First-principles data

1. rock-salt lanthanum nitride: r²SCAN computed E$_{g}$ 0.23 eV
2. Heusler DyAu2In: PBEsol average DOS within approximately ±0.4 eV of the Fermi level 1.724 states/eV per atom, spin polarization P close to the Fermi level -76.92 %, maximum local spin moment 4.707 μ_B
3. Ga1 La2 Ni2 (space group No. 65), point defect V$_\text{Ni}^{0}$, vs. pure elements, 30 atoms/cell: HSE06 (remark: doubtful: it includes the strain energy of another functional's geometry) ΔE$_{f}$ 0.53 eV
4. BaMgS2O8 (space group R-3), neutral Ba vacancy, 48-atom cell: r²SCAN+D3(BJ) net magnetic moment of the simulation cell (spin only) 2 μ_B, maximum local spin moment 0.111 μ_B
5. Mn1 Ni3(0001) surface (space group No. 166), 10.1 Å thick layer: PBEsol mean nearest-neighbour distance 2.448 angstrom, separation of the film's two opposite outermost atomic planes 8.080 angstrom, minimum distance between any two atoms 2.432 angstrom
6. Ge1 La1 O1 Rh1(101) surface (space group No. 129), 11.1 Å thick layer: PBEsol average DOS within approximately ±0.2 eV of the Fermi level 0.222 states/eV per atom
7. In10 La2 Ni1 (space group No. 139), point defect In$_\text{La}^{0}$, 26-atom supercell: r²SCAN (remark: doubtful) average DOS within approximately ±0.4 eV of the Fermi level 0.322 states/eV per atom
8. Mo2 Si8 V1 W1(010) surface (space group No. 35), 7.8 Å thick layer: PBEsol average DOS within approximately ±0.2 eV of the Fermi level 0.597 states/eV per atom
9. ReO3-type titanium trifluoride: PBEsol average DOS within approximately ±0.4 eV of the Fermi level 0.556 states/eV per atom, spin polarization P close to the Fermi level 88.67 %, maximum local spin moment 0.771 μ_B
10. La3Si2C2 (space group I4/mmm), (100) surface, 3.8 Å film: LDA work function φ 2.45 eV
11. La2ZnGe (space group Fm-3m), neutral La vacancy, 32-atom cell, from the pure elements: vdW-DF2 (remark: doubtful: it includes the strain energy of another functional's geometry) ΔE$_{f}$ 0.59 eV
12. Cu1 In1 Mg1 Ti1(110) surface (space group No. 99), 8.5 Å thick layer: r²SCAN+rVV10 average DOS within approximately ±0.2 eV of the Fermi level 0.916 states/eV per atom
13. Rh3 Zn2 Zr1(10$\bar{1}$0) surface (space group No. 164), 11.3 Å thick layer: PET-MAD-S 1.6 (machine-learned potential) surface energy per unit area 2.16 J/m2
14. C3 Ca2 Na2 O9 (space group No. 38), point defect Cl$_\text{O}$ (site 3 of 4), 5.56% Cl doping: HSE06 computed width of the largest electronic gap close to E$_{F}$ 3.248 eV, computed E$_{LUMO}$ − E$_{HOMO}$ 3.248 eV, net magnetic moment of the simulation cell (spin only) 1 μ_B, maximum local spin moment 0.214 μ_B; vs measured: undoped C3 Ca2 Na2 O9 (Amm2): optical gap = 6.05 eV (powder, UV cutoff edge in diffuse reflectance)
15. Co1 Pd1 Si4 (space group No. 166): PBEsol volume per atom 14.0 Å^3/atom
16. gallium(III) selenide (Ga$_{2}$Se$_{3}$) (space group No. 109), point defect Se$_\text{Ga}^{0}$, 40-atom cell, Ga-rich growth conditions: HSE06 ΔE$_{f}$ 4.81 eV